Computed values

| Formula | Symmetry | System | Theory | Remark | Result | measured |
|---|---|---|---|---|---|---|
| tetragonal Re$_{6}$SnGeC$_{2}$ | P4/mmm | - | MS2 | - | electronic density of states near the Fermi level (within about 0.2 eV) 0.954 states/eV per atom | - |
| SnGe | P63mc | - | LDA+SOC | doubtful | electronic density of states near the Fermi level (within about 0.2 eV) 0.041 states/eV per atom | - |
| tetragonal V$_{2}$N | I4$_{1}$/amd | - | DFT (PBE) | - | electronic density of states near the Fermi level (within about 0.2 eV) 0.884 states/eV per atom | - |
| orthorhombic Ru$_{3}$Ir | Pmm2 | - | AM05 | - | electronic density of states near the Fermi level (within about 0.2 eV) 0.789 states/eV per atom; mean carrier speed at the Fermi energy 5.923 10⁵ m/s | - |
| monoclinic HfZrCN | P2$_{1}$/m | +3.38% shear strain between [100] and [010] | DFT (PBEsol) | - | electronic density of states near the Fermi level (within about 0.2 eV) 0.257 states/eV per atom; energy relative to the unstrained structure 8.035 meV per atom; σ$_{shear}$ 6.327 GPa | - |
| NiTi austenite | - | - | DFT (PBEsol) | - | electronic density of states near the Fermi level (within about 0.2 eV) 1.375 states/eV per atom; mean carrier speed at the Fermi energy 3.453 10⁵ m/s; E − E(P21/m) 49.86 meV per atom | - |
| rutile MoO$_{2}$ | - | - | LAK | - | electronic density of states near the Fermi level (within about 0.2 eV) 0.203 states/eV per atom; spin polarization near the Fermi level 100 %; maximum site-projected spin moment 1.924 Bohr magnetons | - |
| hexagonal TaGeC$_{2}$ | P6$_{3}$mc | - | DFT (PBE) | - | electronic density of states near the Fermi level (within about 0.2 eV) 0.296 states/eV per atom; Hill-averaged shear modulus G$_{H}$ 81.47 GPa; Young's modulus (Voigt–Reuss–Hill average) 208.4 GPa; stiffness matrix element C11 307.6 GPa; stiffness matrix element C12 89.22 GPa; stiffness matrix element C13 78.38 GPa | - |
| trigonal InGaNAs | P3m1 | - | DFT (PBEsol) | - | electronic density of states near the Fermi level (within about 0.2 eV) 0.120 states/eV per atom | - |
| trigonal CrS$_{2}$ | P$\bar{3}$m1 | - | rev-vdW-DF2 | - | electronic density of states near the Fermi level (within about 0.2 eV) 0.663 states/eV per atom; mean carrier speed at the Fermi energy 2.689 10⁵ m/s; spin polarization near the Fermi level 85.72 %; maximum site-projected spin moment 2.298 Bohr magnetons | - |
| orthorhombic TiMnGa$_{2}$ | Cmmm | - | r2SCAN meta-GGA | - | electronic density of states near the Fermi level (within about 0.2 eV) 0.553 states/eV per atom; spin polarization near the Fermi level 8.36 %; maximum site-projected spin moment 3.196 Bohr magnetons | - |
| cubic V | Im$\bar{3}$m | at 10 GPa | DFT (PBEsol) | - | electronic density of states near the Fermi level (within about 0.2 eV) 1.627 states/eV per atom; mean carrier speed at the Fermi energy 4.310 10⁵ m/s; m.p. 2448 K | V (Im-3m) at ambient pressure: melting point 2190 K |
| hexagonal Zr$_{3}$Pt | P6$_{3}$/mmc | - | r2SCAN meta-GGA | - | electronic density of states near the Fermi level (within about 0.2 eV) 1.000 states/eV per atom | - |
| TaPt2Se4Te2 | C2/m | - | rSCAN | - | electronic density of states near the Fermi level (within about 0.2 eV) 0.660 states/eV per atom | - |
| cubic ZrC | Fm$\bar{3}$m | on the lattice of TaC | r2SCAN meta-GGA | - | electronic density of states near the Fermi level (within about 0.2 eV) 0.122 states/eV per atom | - |
| rhombohedral GeSb$_{2}$Se$_{2}$Te$_{2}$ | R$\bar{3}$m | +3% biaxial strain in the (0001) plane, other dimensions held | DFT-LDA | - | electronic density of states near the Fermi level (within about 0.2 eV) 0.100 states/eV per atom; energy relative to the unstrained structure 17.47 meV per atom; ⟨σ$_{∥}$⟩ (tension positive) 3.403 GPa | - |
| tetragonal Ti$_{2}$NbN$_{3}$ | I4/mmm | +2.25% biaxial strain in the (001) plane | DFT-LDA | - | electronic density of states near the Fermi level (within about 0.2 eV) 0.441 states/eV per atom; energy relative to the unstrained structure 21.56 meV per atom; ⟨σ$_{∥}$⟩ (tension positive) 15.40 GPa | - |
| orthorhombic TiTaMo | Imma | +5.4% shear strain between [100] and [001] | DFT-LDA | - | electronic density of states near the Fermi level (within about 0.2 eV) 0.829 states/eV per atom | - |
| MoIr | P-3m1 | - | RPBE | - | electronic density of states near the Fermi level (within about 0.2 eV) 1.000 states/eV per atom | - |
| orthorhombic Y$_{2}$FeCo$_{3}$B$_{4}$ | C222 | - | DFT-LDA | - | electronic density of states near the Fermi level (within about 0.2 eV) 0.424 states/eV per atom | - |
| rock-salt VN | Fm-3m | - | rSCAN | - | electronic density of states near the Fermi level (within about 0.2 eV) 0.830 states/eV per atom; mean carrier speed at the Fermi energy 4.429 10⁵ m/s; Hill-averaged shear modulus G$_{H}$ 176.2 GPa; Young's modulus (Voigt–Reuss–Hill average) 451.4 GPa; stiffness matrix element C11 673.4 GPa; stiffness matrix element C12 178.4 GPa | shear modulus 159 GPa (isotropic average), Young's modulus 357 GPa (NaCl type); VN (Fm-3m): C12 135 GPa (film, line-focus acoustic microscopy); VN (cubic, Fm-3m): C11 530 GPa (epitaxial single-crystal film on MgO(001), 1.2 um thick, SAW velocity directional variation) |
| tetragonal MoAl$_{2}$ | I4/mmm | - | r2SCAN meta-GGA | - | electronic density of states near the Fermi level (within about 0.2 eV) 0.853 states/eV per atom; mean carrier speed at the Fermi energy 3.258 10⁵ m/s | - |
| rhombohedral ordered Ta$_{0.25}$Nb$_{0.75}$C | R$\bar{3}$m | - | r²SCAN+SOC | - | electronic density of states near the Fermi level (within about 0.2 eV) 0.353 states/eV per atom | - |
| orthorhombic TiCrNbN$_{3}$ | Imm2 | at 16 GPa | DFT (PBE) | - | electronic density of states near the Fermi level (within about 0.2 eV) 0.465 states/eV per atom; spin polarization near the Fermi level 10.40 %; maximum site-projected spin moment 2.364 Bohr magnetons | - |